Computed values

When Ga1 Li1 Se2 (R3m) is calculated with GGA-PBEsol, the volume is 22.9 Å³/atom. In the lab, Ga1 Li1 Se2 (Pna21) shows a volume of 22.98 Å³/atom (diffraction).

We ran LAK on As4 Cl2 Cr1 H12 I1 (C2/m) (remark: doubtful) and found that its electron effective mass is 1.31 m_e.

When ZrGe2Si3N8 (C2) is calculated with SevenNet-0 (machine-learned potential), the lowest optical phonon at the zone centre (negative if imaginary) is 111.4 cm⁻¹.

When Co2 Ni1 Si6 (Cmcm) is calculated with MACE-MPA-0 (machine-learned potential), the formation energy is -0.47 eV/atom.